Calculated properties

* Cu2NiTeO6 [Ibca]: r²SCAN+U cell volume per atom 10.9 Å³ per atom
* NaCuHfSe3 [Pnma]: r²SCAN+rVV10 cell volume per atom 21.7 Å³ per atom [observed: volume = 22.00 Å³/atom (diffraction)]
* L21 Pd2ZrIn: DFT (r2SCAN) cell volume per atom 17.8 Å³ per atom
* ordered GeTe0.25S0.75 [Pmn21]: r²SCAN+rVV10 cell volume per atom 22.9 Å³ per atom
* SnSi31O64 [C2]: DFT (r2SCAN) cell volume per atom 14.5 Å³ per atom
* Mo16Ru48O [P3m1], no spin: DFT (r2SCAN) cell volume per atom 13.9 Å³ per atom
* CuTaO3 [C2/m]: r²SCAN+rVV10 cell volume per atom 13.3 Å³ per atom
* SrFeSbO5 [C2/c]: DFT (r2SCAN) cell volume per atom 13.7 Å³ per atom